Computed values

We ran r²SCAN on CaSrSb (space group I4/mmm) (P = 8 GPa) and found that its relative change in volume ΔV/V0 is -15.27 %.
We ran r²SCAN on Sr3Zn3BiAs2H3 (space group R3) (at 5 GPa) and found that its calculated energy gap is 1.53 eV.
Measurements on Mg0.5Zn0.5O (alloy) find a band gap of 4.5 eV (film, metastable solid solution). We ran HSEsol on ordered Mg0.5Zn0.5O (space group C2/m) (uniaxial [010] strain of -3%) and found that its calculated energy gap is 3.93 eV.
When ordered Hf0.5Ti0.5Ru (space group P4/mmm) is calculated with r²SCAN (remark: doubtful), the average electron speed at the Fermi level is 7.048 10⁵ m/s.
We ran r²SCAN on PbCdSn2Se4 (space group C2/m) (-1.5% biaxial strain in the (010) plane) and found that its volume per atom is 26.5 Å3/atom.
When AlSc5YN7 (space group R3m) (uniaxial [1-100] strain of -1%) is calculated with r2SCANh, the volume per atom is 11.3 Å3/atom.
When Au3AgZn2 (space group P4/mmm) (on the lattice of Au3AgCu2) is calculated with HSE06, the lowest zone-center optical phonon frequency (negative if imaginary) is 49.07 1/cm.
We ran r²SCAN on Zr3C2P (space group P6_3/mmc) and found that its lattice parameter a is 3.425 Å, its c-axis length is 17.58 Å, its ρ is 6.112 g/cm³ and its mean NN distance is 2.396 Å.
When GaNi2Ti3 (space group P4/mmm) is calculated with vdW-DF-cx, the electronic density of states near the Fermi level (within about 0.2 eV) is 1.093 states/eV per atom.
As measured, As2O3 (monoclinic, P21/c) has a band gap of 4.0 eV. We ran LDA on As2O3 (space group R3m) (remark: doubtful: it relaxed to a cell whose proportions differ from the given one's by over 8%) and found that its calculated energy gap is 2.47 eV.
We ran PBEsol+SOC on Zn8AgAu (space group P2/m) and found that its electronic density of states near the Fermi level (within about 0.2 eV) is 0.302 states/eV per atom.
We ran r²SCAN on ordered ScTa0.5Nb0.5Se4 (space group C2) and found that its ρ is 5.939 g/cm³, its mean NN distance is 2.550 Å, its lattice parameter a is 7.927 Å, its cell length b is 13.82 Å, its c-axis length is 6.340 Å and its lattice angle β of the conventional cell is 126.7 degrees.
When Cu2Mg2Ba (space group I4/mmm) (uniaxial [001] strain of -0.75%) is calculated with r2SCAN+SOC, the volume per atom is 23.5 Å3/atom.
We ran r²SCAN on chalcopyrite SnZnP2 (+1.6% axial strain along [001] at fixed cross-section) and found that its lowest zone-center optical phonon frequency (negative if imaginary) is 87.24 1/cm.
When Ga2AlAsSeS2 (space group Cm) is calculated with TASK (remark: doubtful), the harmonic average of the effective mass of holes over crystal directions is 0.708 m_e.
When Si4CGe3 (space group Amm2) is calculated with GGA-PBEsol, the volume per atom is 18.3 Å3/atom.
When BiSbSTeSe (space group Cm) ((100) in-plane biaxial strain of +1%) is calculated with r2SCAN+D3(BJ) (remark: without LO-TO splitting), the maximum zone-center phonon frequency (no LO-TO splitting) is 229 1/cm.
Experiment gives TaYO4 (P2/c) at ambient pressure a volume of 12.22 Å³/atom (diffraction). When fergusonite TaYO4 (space group C2/c) (P = 3 GPa) is calculated with r²SCAN, the volume per atom is 12.0 Å3/atom.
In the lab, Au2O3 (Fdd2) shows a formation enthalpy of -13 kJ/mol, or -0.02695 eV/atom (powder, differential scanning calorimetry of thermal decomposition). When Au2O3 (space group Fdd2) is calculated with HSE06, the E_form is 0.07 eV atom⁻¹.
When La6BiAsO12 (space group R-3) is calculated with r2SCAN+D3(BJ)-ATM, the volume per atom is 17.2 Å3/atom.
When SrBe2As2 (space group P-3m1) is calculated with HSE12, the volume per atom is 18.9 Å3/atom.
When GeS (space group P3m1) is calculated with r2SCAN+rVV10, the lowest zone-center optical phonon frequency (negative if imaginary) is 246.2 1/cm.
When FeCrB2 (space group Amm2) is calculated with SevenNet-l3i5 (machine-learned potential), the G_VRH is 122.4 GPa, the E_VRH is 315.2 GPa, the νH is 0.287, the longitudinal wave speed cL in a polycrystal is 7.954 km/s, the aggregate shear-wave velocity VS is 4.344 km/s and the Debye temperature ΘD from the average sound velocity is 712.9 K.
We ran r²SCAN on Sc2In2AlN5 (space group R-3m) (at 1.5 GPa) (remark: without LO-TO splitting) and found that its maximum zone-center phonon frequency (no LO-TO splitting) is 686 1/cm.
When NaCrTiS4 (space group Cm) (at 2.5 GPa) is calculated with MACE-MPA-0 (machine-learned potential), the volume per atom is 19.5 Å3/atom.
We ran PET-OMAD-S+D3(BJ) (machine-learned potential) on HfMgLi2Se4 (space group P2/m) and found that its E_form is -1.33 eV atom⁻¹.
We ran HSE06 on AuPt2Hf (space group I4/mmm) (remark: without LO-TO splitting) and found that its maximum zone-center phonon frequency (no LO-TO splitting) is 149 1/cm.
We ran PBEsol+D3(BJ) on Ga3CuSb2Se2 (space group P-4m2) and found that its volume per atom is 24.3 Å3/atom.
We ran HSE06 on ZnSe (space group R3m) and found that its lowest zone-center optical phonon frequency (negative if imaginary) is 44.51 1/cm.
When Pd2PtTi (space group Cmcm) is calculated with HSE06 (remark: doubtful: it includes the strain energy of another functional's geometry), the E_form is -0.86 eV atom⁻¹.
We ran r2SCAN+SOC on Ag3NbMg2 (space group P4/mmm) and found that its volume per atom is 17.7 Å3/atom.
We ran GGA-PBEsol on In2GaZr (space group I4/mmm) and found that its lowest zone-center optical phonon frequency (negative if imaginary) is 88.36 1/cm.